1. cubic BaZrO₃ (Pm3̄m), uniaxial strain ε = +1.5% along [001]: rigid-ion Morse (force field) strain-induced change in total energy 3.360 meV/atom, uniaxial stress (tension positive) 4.727 GPa
2. Cd₃Be₃S₅Se (Cm): PET-OMat-S (machine-learned potential) ΔHf -0.7 eV per atom
3. Ti2NbTaSi8 (Pmm2): revTPSS (remark: doubtful: it includes the strain energy of another functional's geometry) ΔHf -0.6 eV per atom
4. ZrTiSiGe (Pm), -0.75% biaxial strain in the (001) plane: PET-OMAD-S (machine-learned potential) strain-induced change in total energy 1.426 meV/atom, avg. in-plane stress (+ = tension) -1.864 GPa
5. HfVS₄ (P6̄m2), under biaxial strain of +1.6% in the (0001) plane: PBE+D3(BJ) net magnetization 0.1 μ_B/atom
6. V₂N (I4₁/amd): SCAN (remark: doubtful: it includes the strain energy of another functional's geometry) ΔHf -0.9 eV per atom [experiment: V2N (P-31m): formation enthalpy = -264.5 kJ/mol (298 K)]
7. Si₂P₂O (Cmc2₁), under biaxial strain of +2% in the (001) plane: DFT-PBE distance from oxygen to the furthest atom in its first coordination sphere 1.688 Å, lattice strain perpendicular to the (001) planes -0.325 %
8. HfTaC₂ (P2/m), uniaxial strain ε = +1.2% along [100]: DFT-PBE volume per atom 12 Å^3/atom
9. SnSi₂Ge₃ (Cm), atomic ordering with Cm symmetry: revPBE volume per atom 25 Å^3/atom
10. Zr₃CoNi₄Si₄ (Pm): PET-OMat-S (machine-learned potential) (remark: without LO-TO splitting) top zone-centre optical mode 445 cm^-1
11. rutile WO₂ (P4₂/mnm), same cell size and shape as IrO₂: DFT (r2SCAN) density of states N(E) averaged over approximately EF ± 0.2 eV 0.875 states/eV per atom, elastic stiffness coefficient c11 223.9 GPa, elastic stiffness coefficient c12 468.1 GPa, elastic stiffness coefficient c13 402.5 GPa, elastic stiffness coefficient c33 295.8 GPa, elastic stiffness coefficient c44 3.59 GPa
12. NaBiTi₂O₆ (C2/m), under biaxial strain of -1% in the (100) plane: DFT-PBE (remark: doubtful) orientationally averaged effective hole mass (harmonic average) 1.514 m_e
13. ordered Cd₀.₅Zn₀.₅S (P4̄m2), same cell size and shape as CdZnSe₂: DFT-PBE lowest zone-center optical phonon frequency (negative if imaginary) 65.36 cm^-1
14. Cd₅HgS₃Se₃ (P3m1): revPBE calculated direct gap Eg,dir 0.403 eV
15. SnZrSe2Te2, sheet, +1.2% biaxial strain in its plane: DFT-PBEsol work function 5.7 eV
16. Ba₃Sn₂Te₇ (I4/mmm), at a pressure of 1 GPa: DFT-PBEsol (remark: doubtful) density of states N(E) averaged over approximately EF ± 0.4 eV 0.339 states/eV per atom
17. O3-KCrS₂, collinear AFM, moments changing sign from one (101̄1) plane to the next: DFT (r2SCAN) volume per atom 20 Å^3/atom [experiment: KCrS2 (R-3m): volume = 19.99 Å³/atom (diffraction)]
18. BiSbSe2Te, sheet, +2% biaxial strain in its plane: PBE0@PBE CBM depth below vacuum 4.6 eV
19. LuIn₂Si (P4/mmm): DFT-PBE mean Fermi speed 7.374 10⁵ m/s
20. LiAgCoF₄ (P2): PBE+U net magnetization 0.2 μ_B/atom
21. LiBeAs (P4/nmm), under biaxial strain of +1.5% in the (110) plane: DFT-PBE volume per atom 15 Å^3/atom [experiment: unstrained LiBeAs (P4/nmm): volume = 14.57 Å³/atom (diffraction)]
22. Al₃P₂As (Imm2): DFT (LDA) volume per atom 21 Å^3/atom
23. LiMnRhO₄ (Imma), uniaxial strain ∥ [100]: +2%, transverse dimensions constant: PBE+U net magnetization 0.4 μ_B/atom
24. ordered ScIn₀.₅Ga₀.₅O₃ (P3̄m1): DFT-PBE (remark: without LO-TO splitting) top zone-centre optical mode 626 cm^-1
25. FeTi2S3Se (Cm): DFT-PBEsol volume per atom 15 Å^3/atom
26. Sc₃Ga₂AlN₆ (Cm), at a pressure of 12 GPa: r²SCAN+D3(BJ) orientationally averaged effective hole mass (harmonic average) 0.599 m_e
27. Na₂CoSiO₄ (C2/m): DFT-PBE ρ_calc 4.124 g/cm3, mean NN distance 1.985 Å, a-axis lattice constant 10.71 Å, b 2.850 Å, length of lattice vector c 5.296 Å, lattice parameter β (conventional cell) 101.0 °
28. FePtNi₂ (Pmm2): DFT-PBEsol net magnetization 1.2 μ_B/atom
29. CdTiO3 (Pnma): DFT-PBEsol volume per atom 11 Å^3/atom [experiment: CdTiO3 (Pna21): volume = 11.03 Å³/atom (diffraction)]
30. Ti₃Ni₃Al₂ (Pm), uniaxial strain ∥ [001]: +2%, transverse dimensions constant: DFT (r2SCAN) density of states N(E) averaged over approximately EF ± 0.2 eV 0.833 states/eV per atom
31. AgAuB2C2 (P-3m1), -2% biaxial strain in the (0001) plane: r²SCAN+rVV10 density of states N(E) averaged over approximately EF ± 0.2 eV 0.225 states/eV per atom
32. BaSrAsCl (P4/mmm): DFT (r2SCAN) bulk elastic modulus 37 GPa